Computed values

B2 RhGa (Pm-3m, no. 221) was studied in r2SCAN+rVV10, where its E_form equals -0.7 eV/atom. As measured, it has a formation enthalpy of -146.4 kJ/mol (powder, high-temperature direct synthesis calorimetry).
Within r2SCAN+rVV10, Ca2Pd3Ge (R-3m, no. 166) is found to have an E_form of -0.8 eV/atom.
Within r²SCAN, CaAlB4 (Cmmm, no. 65) is found to have an E_form of -0.3 eV/atom.
Sc5Zr5Ga6 (Amm2, no. 38) was studied in r²SCAN, where its E_form equals -0.6 eV/atom.
Within r2SCAN+rVV10, Sr4As3 (Pbam) is found to have an E_form of -1.4 eV/atom.
Within r²SCAN, VMo (Cmmm) is found to have an E_form of -0.1 eV/atom.
Sr5Nb5O17 (Pnnm) was studied in r²SCAN, where its E_form equals -3.2 eV/atom.
Within r²SCAN, TaFePd6 (P4/mmm, no. 123) is found to have an E_form of -0.3 eV/atom.
Sr24TaW7O48 (P-1) was studied in r2SCANh, where its E_form equals -3.0 eV/atom.
Within r2SCAN+rVV10, AgCuHgSiSe4 (I-4) is found to have an E_form of -0.3 eV/atom.
V2Ru3In (P4/mmm, no. 123) was studied in r²SCAN, where its E_form equals -0.3 eV/atom.
Within r2SCAN+rVV10, AuSb (Fm-3m, no. 225) is found to have an E_form of 0.0 eV/atom.
Within r²SCAN, Y2MoO6 (P212121, no. 19) is found to have an E_form of -3.2 eV/atom.
Within r2SCAN+U, clinopyroxene NaMnGe2O6 is found to have an E_form of -2.0 eV/atom.
Within r²SCAN, Sm3Hg5In (P63/mcm, no. 193) is found to have an E_form of -0.6 eV/atom.
ordered BaZr0.25Ti0.75O3 (I4mm, no. 107) was studied in HSE, where its E_form equals -3.3 eV/atom.
LiBiBr4 (C2/m, no. 12) was studied in r²SCAN, where its E_form equals -1.1 eV/atom.
Mg2HgZnS4 (I-42m) was studied in r²SCAN, where its E_form equals -1.1 eV/atom.
LiCaZn2Ge2 (P-3m1, no. 164) was studied in r²SCAN, where its E_form equals -0.4 eV/atom.
CsCl-type MgPd (Pm-3m) was studied in r²SCAN, where its E_form equals -0.7 eV/atom.
Hf4Zr3N8 (C2/m, no. 12) was studied in r²SCAN, where its E_form equals -1.9 eV/atom.
LaIr5 (P6/mmm) was studied in r²SCAN, where its E_form equals -0.3 eV/atom.
Within r2SCANh, Sr24Ti7GeO40 (I-4m2, no. 119) is found to have an E_form of -3.2 eV/atom.
Within r²SCAN, Ca24MnRu5O36 (P-3, no. 147) is found to have an E_form of -2.7 eV/atom.